Q: What does PET-MAD-S 1.6 (machine-learned potential) give for α′-Ga2S3 in Cc?
A: The volume per atom is 21.9 Å³ per atom.
When it is measured, the volume is 21.34 Å³/atom (294 K, diffraction).

Task: estimate the DFT-PBEsol result for MgCdSe2 in P-4m2.
Answer: calculated E_gap 1.42 eV

Q: What does DFT-HSE06 give for CaNbB4 in P6/mmm?
A: The formation energy from the elements is -0.56 eV atom⁻¹.

Q: What does DFT-HSE06 give for WB4 in P6_3/mmc?
A: The electronic density of states near the Fermi level (within about 0.2 eV) is 0.081 states/eV per atom.